Computed values

crystal & symmetry & functional & result & measured \\
\hline
LiAgBr2 & No. 31 & DFT-HSE06 & computed minimum direct band gap 3.47 eV & - \\
KAlW2O8 & No. 164 & DFT-r2SCAN & computed minimum direct band gap 5.20 eV & - \\
NbO2Br & No. 129 & DFT-HSE06 & computed minimum direct band gap 2.48 eV & - \\
ZrOF2·6H2O & No. 10 & DFT-r2SCAN & computed minimum direct band gap 4.42 eV & - \\
MgGeN2 & Pmc21 & DFT-HSE06 & computed minimum direct band gap 3.42 eV & MgGeN2 (Pna21): band gap = 4.28 eV (film, optical transmittance) \\
NaMnBi & No. 63 & DFT-HSE06 & computed minimum direct band gap 0.97 eV & - \\
Rb2Zn(N3)4 & No. 29 & DFT-HSE06 & computed minimum direct band gap 5.27 eV & - \\
SrS2 & No. 140 & DFT-HSE06 & computed minimum direct band gap 2.98 eV; density ρ 3.50 g/cm^3; energy relative to the most stable decomposition products 30 meV atom⁻¹ & - \\
K2SnF6 & No. 164 & DFT-HSE06 & computed minimum direct band gap 7.86 eV; computed E_gap with SO coupling 7.86 eV & - \\
Na3YBi2 & No. 31 & DFT-HSE06 & computed minimum direct band gap 1.12 eV & - \\
Ag2GaBSe4 & No. 82 & r2SCAN+rVV10 & computed minimum direct band gap 1.40 eV & - \\
PbPd(CN)4 & No. 13 & DFT-HSE06 & computed minimum direct band gap 3.48 eV & - \\